With r2SCAN, we obtain for a neutral Zr vacancy in Hf2ZrS4Te2 (space group P3m1) (36-atom cell) a density of states within about 0.4 eV of the Fermi level of 0.185 states/eV per atom.

With LDA, we obtain for neutral La_i in tetragonal LaZn2Al2 (space group #139) (supercell of 25 atoms) a density of states within about 0.4 eV of the Fermi level of 0.368 states/eV per atom.

With r2SCAN, we obtain for tetragonal MoCu5 (space group #123) a volume of 12.2 Å³/atom.

Calculations on a (010)-oriented orthorhombic Sc3InGaN5 surface (space group #44) (t_film = 4.5 Å) with HISS yield a calculated band gap of 2.83 eV.

Calculations on a (110)-oriented monoclinic CaTi2WO8 surface (space group #12) (t_film = 14.1 Å) with PBEsol yield an ionization potential of 7.53 eV.

Calculations on rock-salt vanadium mononitride (space group #225) with r2SCAN yield a refractive index at 589 nm of 0.762 and a refractive index at 193 nm of 2.623.

With PBEsol, we obtain for rhombohedral Mn3Fe4 (space group #160) (remark: not the ground state) a lattice constant a of 2.427 Å, a lattice constant c of 41.72 Å, a density of 9.089 g/cm³, a mean distance to the nearest neighbour of 2.423 Å and a shortest distance between two atoms of 2.415 Å.

Calculations on Fe_Cu in a sheet of Cu2CrS4 (1 of 8 replaced) with r2SCAN (remark: doubtful) yield a net spin moment of the cell of 3 μB and a largest spin moment on one atom of 3.137 μB.

Calculations on orthorhombic TiIn (space group #51) with r²SCAN+SOC yield a volume of 19.1 Å³/atom.

With MS2, we obtain for a (11-20)-oriented rhombohedral Mg2Pb3S3Se2 surface (space group #160) (t_film = 6.0 Å) an electron affinity of 4.16 eV.

Calculations on a (11-20)-oriented rhombohedral KMg2Cd2As3 surface (space group #166) (t_film = 4.4 Å) with HSE06 yield a mean distance to the nearest neighbour of 2.691 Å, a distance between the film's outermost nuclei of 3.077 Å and a shortest distance between two atoms of 2.571 Å.

Calculations on Ga_Si (next to 2 Ge and 2 Si) in tetragonal SnGe3Si6 (space group #119) (1 of 30 replaced) with r²SCAN+rVV10 (remark: doubtful) yield a substitution energy of 0.16 eV.

With optB88-vdW, we obtain for I_S (next to 3 Mo) in hexagonal TaMoS4 (space group #187) (1 of 16 replaced) a density of states within about 0.4 eV of the Fermi level of 0.430 states/eV per atom.

Calculations on orthorhombic IrAsTe (space group #31) with M08-HX yield a calculated widest gap near the Fermi level of 2.794 eV and a calculated gap between filled and empty levels of 2.794 eV.

With PBEsol, we obtain for orthorhombic Sc7Sn2Te2 (space group #44) a volume of 23.4 Å³/atom.

With r²SCAN+SOC, we obtain for Pt3In (space group I4/mmm) a volume of 16.3 Å³/atom. As measured, Pt3In (Pm-3m) has a volume of 15.86 Å³/atom (diffraction).

With r2SCAN, we obtain for Nb substituting for Pb in rock-salt PbTe (space group Fm-3m) (1 in 16) a net spin moment of the cell of 3 μB and a largest spin moment on one atom of 2.380 μB.

Calculations on a (100)-oriented orthorhombic CaGa2Sn surface (space group #62) (t_film = 10.7 Å) with AM05 yield a work function of 3.33 eV.

Calculations on rhombohedral K3Na3AsP2H3 (space group #146) with PBEsol yield a density of 1.973 g/cm³, a mean distance to the nearest neighbour of 2.198 Å, a lattice constant a of 8.651 Å, a lattice constant c of 12.71 Å, a mean distance from P to its nearest neighbour of 1.460 Å and a mean distance from As to its nearest neighbour of 1.567 Å.

With vdW-DF2, we obtain for rhombohedral NiCdF6 (space group #148) a median energy of the optical transitions of 3.256 eV.

With r²SCAN+D3(BJ)-ATM, we obtain for Ir_Ta in rhombohedral Ba2LaTaO6 (space group #148) (1 of 4 replaced) a net spin moment of the cell of 2 μB and a largest spin moment on one atom of 1.017 μB.

With PBEsol, we obtain for the (100) surface of KMnTe2 (space group I-4m2) (8.5 Å film) a work function of 4.24 eV.

Calculations on a (010)-oriented orthorhombic Rh2Ni surface (space group #59) (t_film = 9.2 Å) with HSE03 (remark: doubtful) yield a magnetic moment of 1.20 μB/atom.

Calculations on the (110) surface of Ca2Au3Al4Si2 (space group Cmmm) (4.1 Å film) with PBEsol yield a work function of 3.99 eV.